Calculated properties

[r2SCAN+rVV10] SnNb2AsO7F (Pc): magnetization M = 0.0 μ_B/atom
[r2SCAN meta-GGA] Co6 Fe1 Ge3(100) (P21/m): specific surface energy = 1.4 J m⁻²
[r2SCAN meta-GGA] CdGa4S7 (C2): ΔE_f = -0.8 eV per atom
[r2SCAN+U] In3 Ni1 O16 V4 (P-1): mass density = 4.61 g cm⁻³, E_compound − E_competing phases = 42 meV atom⁻¹
[r2SCAN+rVV10] Nd6 Zn5 (Immm): elongation of the Wulff polyhedron = 1.01, Wulff shape flatness = 1.01, Wulff area ratio A_{hkl}/A_total for the dominant form = 24 %, average surface energy of the equilibrium crystal shape = 1.12 J m⁻², formation energy of a 5-nanometer particle = -0.030 eV per atom, equilibrium crystal shape (ECS) sphericity Ψ = 0.96
[r2SCAN meta-GGA] MgSnN2 (magnesium tin nitride) (P41212): magnetization M = 0.0 μ_B/atom
[r2SCAN+rVV10] Ag16 Ga8 In7 Mo1 Se16 Te16 (P2): mass density = 5.88 g cm⁻³, E_compound − E_competing phases = 64 meV atom⁻¹, cohesion energy = 3.21 eV per atom
[r2SCAN meta-GGA] NaBiS2 (sodium bismuth sulfide) (P41212): magnetization M = 0.0 μ_B/atom
[r2SCAN meta-GGA] Al1 Be2 C1 N1(0001) (P63cm) (remark: may be polar): specific surface energy = 1.1 J m⁻²
[r2SCAN meta-GGA] Mg21 O26 Ti6 (Fm-3m), neutral titanium vacancy defect: vacancy-induced change in total magnetic moment = 0.00 μB
[rev-vdW-DF2] Ca4 F30 Mg1 Sn5 (P-1): ΔE_f = -3.1 eV per atom
[learned potential, on a structure that it relaxed and DFT didn't] Mo3 N4 W1(010) (Cmc21), slab: large: H adsorption energy from a machine-learned potential (geometry optimized with that potential, not DFT) = -0.85 eV, N adsorption energy from a machine-learned potential (geometry optimized with that potential, not DFT) = -0.52 eV, MLIP-predicted adsorption energy difference (H minus N) at the MLIP-optimized geometry without DFT reoptimization = -0.33 eV
[r2SCAN meta-GGA] Ge1 Si1(01-15) (R-3m) (remark: may be polar): specific surface energy = 1.4 J m⁻²
[r2SCAN meta-GGA] Cu2GeS3 (Imm2): ΔE_f = -0.4 eV per atom; vs experiment: Cu2GeS3 (Cc): formation enthalpy = -213.7 kJ/mol (298 K, EMF)
[RPBE] Cu1 O2 Pd1(101) (Pmmm): RPBE E_ad(CO) = -0.42 eV, RPBE E_ad(COOH) = -0.72 eV, RPBE adsorption energy difference (CO minus COOH) = 0.30 eV
[r2SCAN meta-GGA] RaBe2As2 (I4/mmm): ΔE_f = -0.7 eV per atom
[r2SCAN+rVV10] As2 Cd1 K4 (R-3m): cell volume per atom = 38 Å³/atom; vs experiment: volume = 38.42 Å³/atom (diffraction)
[r2SCAN+U+rVV10] MnAlI3 (R-3): cell volume per atom = 36 Å³/atom
[r2SCAN meta-GGA] Ag6 Cu32 K2 Na1 (P-3m1): ΔE_f = 0.1 eV per atom
[r2SCAN meta-GGA] Ag1 Ga1 O4 Zn2(101) (I-42m) (remark: may be polar): specific surface energy = 1.2 J m⁻²
[r2SCAN meta-GGA] B3 Ti1 V1 (Pmma): mass density = 5.02 g cm⁻³, cohesion energy = 6.58 eV per atom, density of states at the Fermi level = 0.189 per eV per atom
[r2SCAN meta-GGA] Al1 Co1 Ga2 (Cmcm): mass density = 6.74 g cm⁻³, E_compound − E_competing phases = 87 meV atom⁻¹, cohesion energy = 3.68 eV per atom, density of states at the Fermi level = 0.26 per eV per atom
[r2SCAN meta-GGA] Cu3 Li1 V3 (Cmmm): bulk modulus B_0 = 117 GPa
[HSE06 hybrid DFT] CaZn4Al10Te20 (I-4): magnetization M = 0.0 μ_B/atom